Formula; Space group; System; Theory; Remark; Result; lab value
monoclinic tungsten diphosphide; -; -; PET-OMAD-S (machine-learned potential); -; volume 14.5 Å^3/atom; volume 14.60 Å³/atom (diffraction)
MgPbP2O8; C2/m; -; PET-OMAD-S (machine-learned potential); without LO-TO splitting; top zone-centre optical mode 1193 cm-1; -
ordered Sn0.4Ge0.2Si0.4; R-3m; -1.6% isotropic strain within the (0001) plane; DFT (PBEsol); -; lowest zone-centre optic mode frequency (negative when imaginary) 28.37 cm-1; -
Mg2CoSn; P63/mmc; uniaxially strained by -2% along [11-20]; hybrid DFT (HSE06); -; "mean density of states in a window of roughly ±0.2 eV centred on E_F 0.369 states/eV per atom; elastic strain energy 1.522 meV per atom; uniaxial stress σ (positive in tension) -1.616 GPa"; -
Pb2HgSSe2; P3m1; -; SevenNet-0 (machine-learned potential); -; "Voigt–Reuss–Hill shear modulus 3.74 GPa; Hill Young's modulus E_H 10.74 GPa; C11 32.33 GPa; C12 22.16 GPa; C13 24.37 GPa; C33 44.86 GPa"; -
HfTa3Ti6Ir2; R3m; -; DFT (PBEsol); -; "polycrystalline longitudinal sound velocity 4.887 km s⁻¹; polycrystalline shear wave velocity 2.524 km s⁻¹; Debye temperature derived from elastic moduli 330.2 K"; -
BAl3Sb4; R3m; -; SCAN+rVV10; -; mean density of states in a window of roughly ±0.2 eV centred on E_F 0.033 states/eV per atom; -
ordered Hf0.5Zr0.25Ti0.25O2; Cmmm; -; DFT (PBEsol); -; volume 11.9 Å^3/atom; -
Zr2NbCo2; Immm; (001) biaxial strain, ε_∥ = +3.6%, ε_⊥ = 0; MACE-MPA-0 (machine-learned potential); -; lowest zone-centre optic mode frequency (negative when imaginary) 75.57 cm-1; -
TaW3; P2/m; -; DFT (PBEsol); -; bulk modulus B 295 GPa; -
A15-type V3Ge; -; uniaxially strained by +1.2% along [110]; hybrid DFT (HSE06); -; calculated E_gap 0.00 eV; unstrained V3Ge (A15, Pm-3n): band gap 0 eV (a metal, no gap)
Cs2TeCl4IBr; I4mm; -; RS-DDH; -; calculated E_gap 3.46 eV; -
MoGeP; P4/nmm; -; PET-MAD-S 1.6 (machine-learned potential); -; volume 15.0 Å^3/atom; -
Ba2LiO2Br; R-3m; -; r2SCAN+D4; -; volume 25.6 Å^3/atom; -
MgCd2S3; P3m1; -; DFT (PBEsol); -; lowest zone-centre optic mode frequency (negative when imaginary) 27.69 cm-1; -
La2SbTe; R3m; -; LDA (VWN); -; "mean density of states in a window of roughly ±0.2 eV centred on E_F 0.757 states/eV per atom; mean carrier speed at the Fermi energy 2.840 10⁵ m/s"; -